Computed values

Within r²SCAN, ZnBeGe2N4 (I-4) is found to have a bulk modulus of 197 GPa.
Within r²SCAN, monoclinic CaLaCoNbO$_{6}$ (#7) is found to have a bulk modulus of 159 GPa.
orthorhombic CaAgSb (#62) was studied in r2SCAN+rVV10, where its bulk modulus equals 59 GPa.
LiCu3Si (R3m) was studied in r²SCAN, where its bulk modulus equals 117 GPa.
MgTa2N3 (P63/mcm) was studied in r²SCAN, where its bulk modulus equals 295 GPa.
Within r²SCAN, cubic LiCu$_{2}$ (#227) is found to have a bulk modulus of 85 GPa.
hexagonal Y$_{3}$FeAl$_{3}$Si$_{2}$ (#189) was studied in r²SCAN, where its bulk modulus equals 94 GPa.
monoclinic Fe$_{8}$Co$_{2}$Si (#12) was studied in r²SCAN, where its bulk modulus equals 181 GPa.
orthorhombic BaDy$_{2}$NiO$_{5}$ (#71) was studied in r2SCAN+U, where its bulk modulus equals 148 GPa.
Within r2SCAN+U, Th2S3-type Ti2O3 (Pnma) is found to have a bulk modulus of 209 GPa. Measurements on it find a bulk modulus of 258.3 GPa (powder, synchrotron X-ray diffraction under pressure).
tetragonal MnFeCo$_{2}$ (#123) was studied in r²SCAN, where its bulk modulus equals 205 GPa.
Within r2SCAN+rVV10, tetragonal Sc$_{4}$AsS$_{3}$ (#139) is found to have a bulk modulus of 104 GPa.
Within r²SCAN, orthorhombic ScCoGa$_{4}$ (#63) is found to have a bulk modulus of 106 GPa.
Within r²SCAN, tetragonal LaMnB (#129) is found to have a bulk modulus of 53 GPa.
monoclinic CsCO$_{2}$F (#11) was studied in r²SCAN, where its bulk modulus equals 11 GPa.
Within r²SCAN, rhombohedral SmYS$_{2}$ (#166) is found to have a bulk modulus of 99 GPa.
langasite-type Ca$_{3}$Ga$_{3}$TaSi$_{2}$O$_{14}$ was studied in r²SCAN, where its bulk modulus equals 113 GPa.
Rb2Ba6Sb5HO (I4/mcm) was studied in r²SCAN, where its bulk modulus equals 26 GPa.
monoclinic Y$_{3}$ONS$_{2}$ (#12) was studied in r²SCAN, where its bulk modulus equals 90 GPa.
Within r²SCAN, Pr4FeSn8 (Pmm2) is found to have a bulk modulus of 59 GPa.
orthorhombic Zr$_{3}$Fe$_{4}$Ge$_{4}$ (#71) was studied in r²SCAN, where its bulk modulus equals 140 GPa.
orthorhombic Th$_{2}$Cu$_{2}$Pb (#65) was studied in r²SCAN, where its bulk modulus equals 84 GPa.
Within r²SCAN, Ga2SbAs (I-42d) is found to have a bulk modulus of 62 GPa.
Within r²SCAN, orthorhombic Hf$_{3}$RuRh$_{4}$ (#55) is found to have a bulk modulus of 211 GPa.
tetragonal Ta$_{2}$Co (#140) was studied in r²SCAN, where its bulk modulus equals 237 GPa.
Within r²SCAN, hexagonal Ti$_{4}$SnSb (#187) is found to have a bulk modulus of 118 GPa.
tetragonal Tc$_{3}$P (#121) was studied in r²SCAN, where its bulk modulus equals 272 GPa.
Within r²SCAN, cubic RaF$_{2}$ (#225) is found to have a bulk modulus of 55 GPa.
rhombohedral LaGaTe$_{2}$ (#166) was studied in r2SCAN+rVV10, where its bulk modulus equals 32 GPa.
monoclinic CaNiGe$_{2}$O$_{6}$ (#15) was studied in r2SCAN+U, where its bulk modulus equals 114 GPa.
hexagonal PdBi (#194) was studied in r²SCAN, where its bulk modulus equals 100 GPa.
Within r²SCAN, orthorhombic Dy$_{2}$Ni$_{2}$Al (#71) is found to have a bulk modulus of 98 GPa.